Simulation summary

formula; space group; system; theory; remark; result; measured
MoW₅; P4/mmm; -; PET-MAD-S 1.6 (machine-learned potential); without LO-TO splitting; top zone-centre optical mode 227 cm^-1; -
InLaTe₂; R3m; [11-20] axis strained by +2%, remaining dimensions unchanged; GGA-PBEsol; -; calculated minimum direct energy gap 1.276 eV; -
CrNbN; P4/nmm; +1% strain applied along the [001] axis; GGA-PBEsol; without LO-TO splitting; top zone-centre optical mode 578 cm^-1; -
MnCuAs; P4/nmm; -1% (001) biaxial strain; r²SCAN; "not the ground state; doubtful: it relaxed to a cell whose proportions differ from the given one's by over 8%; without LO-TO splitting"; top zone-centre optical mode 220 cm^-1; -
SrNa2SiTe4; I-42m; -; r²SCAN; -; "ρ_calc 4.086 g/cm^3; average nearest-neighbor distance ⟨d_NN⟩ 2.765 Å; a-axis length 8.149 Å; unit cell dimension c 8.226 Å; average distance from the Na site to its 5 nearest neighbors 3.267 Å"; -
MoV₂TiSe₆; R3; -; revTPSS; doubtful; "electronic density of states near the Fermi level (within about 0.2 eV) 0.570 states/eV per atom; spin polarisation in the vicinity of the Fermi level 59.88 %; maximum spin magnetic moment on a single atom 1.922 Bohr magnetons"; -
Al₂CuNi; P4/mmm; -; PET-OMat-S (machine-learned potential); -; bulk modulus K 139 GPa; -
NbAlPbSrO₆; F-43m; -; r²SCAN; -; mean atomic volume 12 Å3/atom; -
ordered In₀.₂Ga₀.₆Al₀.₂As₀.₄Sb₀.₆; Cm; -; HSE; -; E_form -0.3 eV per atom; -
rock salt KF; -; -0.8% (111) biaxial strain; PBEsol+D3(BJ); -; calculated VBM–CBM gap 6.4 eV; unstrained KF (rocksalt, Fm-3m): band gap 10.9 eV (80 K, direct, Γ15(3/2)-Γ1 interband threshold, optical absorption)
HfKF₅; Immm; -; GGA-PBEsol; -; static dielectric constant ε_0 7; -
ordered Ga₀.₆In₀.₄As₀.₈Sb₀.₂; R3m; -; r²SCAN; -; mean atomic volume 26 Å3/atom; -
AlLiI₄; I-4; -; GGA-PBEsol; without LO-TO splitting; top zone-centre optical mode 334 cm^-1; -
SiC; Pmm2; -; r²SCAN; -; mean atomic volume 11 Å3/atom; SiC (R3m): volume 10.35 Å³/atom (diffraction)
TiLa₂MgO₆; R-3; -; LDA+U; without LO-TO splitting; top zone-centre optical mode 740 cm^-1; TiLa2MgO6 (P21/c): highest zone-centre phonon 722.2 cm⁻¹ (powder, Raman)
2H-SnS2; P-3m1; -1.5% biaxial strain in the (0001) plane; r2SCAN+D3(BJ); without LO-TO splitting; top zone-centre optical mode 358 cm^-1; unstrained SnS2 (P-3m1): highest zone-centre phonon 339 cm⁻¹ (single crystal, room-temperature far-infrared reflectivity)
LiRhGa2; Fm-3m; -; PBEsol+DMFT; -; "long-time d-shell moment in the paramagnet (maximum over sites) 0.037 Bohr magnetons; largest instantaneous d-electron local moment 1.131 Bohr magnetons; ratio of the quasiparticle effective mass to the band mass 1.043"; -
NaLiMgSe2; I-4m2; -; HSE; -; "ρ_calc 3.033 g/cm^3; average nearest-neighbor distance ⟨d_NN⟩ 2.744 Å; a-axis length 4.153 Å; unit cell dimension c 13.47 Å; average distance from the Na site to its 20 nearest neighbors 3.806 Å"; -
Cs2ZrBr5I; I4mm; -; GGA-PBEsol; -; mean atomic volume 37 Å3/atom; -
ordered Mg₀.₂₅Cd₀.₇₅Te; P-4m2; keeping the MgZn₃Te₄ lattice; r²SCAN; -; calculated VBM–CBM gap 2.1 eV; -
Pd2AuSn2; P-3m1; -; GGA-PBEsol; -; E_form -0.4 eV per atom; -
ordered Cd₀.₂₅Hg₀.₇₅Se₀.₅Te₀.₅; Cmm2; -; GGA-PBEsol; doubtful; "mean phonon thermal conductivity κ_ph at a temperature of 300 K 0.594 W/mK; mean κ_lat of the monoisotopic crystal at T = 300 K 0.595 W/mK"; -
Mn2CoAl; F-43m; +0.5% uniaxial strain along [001]; MACE-MPA-0 (machine-learned potential); -; mean atomic volume 12 Å3/atom; -
ordered In₀.₂₅Al₀.₇₅N; P3m1; [0001] axis strained by +3%, remaining dimensions unchanged; HSE; -; calculated minimum direct energy gap 2.267 eV; -